Computed values

r2SCAN+rVV10 gives RbKGeBr4 (space group I4mm) an energy separation ΔE to the next valence band of 1.92 eV. r²SCAN predicts that monoclinic LaAuO₃ (space group P2₁/m, monoclinic) has a volume of 15.8 Å³/atom. Measurements on LaAuO3 (Pbcm) find a volume of 15.02 Å³/atom (diffraction). r2SCAN+rVV10 predicts that triclinic Ge₁₃Sb₁₃Te₃₂ (space group P1, triclinic) has a number of electrons in occupied 4s states per Ge atom of 1.8, a centroid of the occupied Ge 4s PDOS (EF = 0) of -7.73 eV, a number of electrons in occupied 4p states per Ge atom of 2.2, a number of electrons in occupied 5s states per Sb atom of 1.9, a centroid of the occupied Sb 5s PDOS (EF = 0) of -9.45 eV and a number of electrons in occupied 5p states per Sb atom of 2.8. r2SCAN+rVV10 gives C12H14Cl2 (space group P21/c) a volume of 9.1 Å³/atom.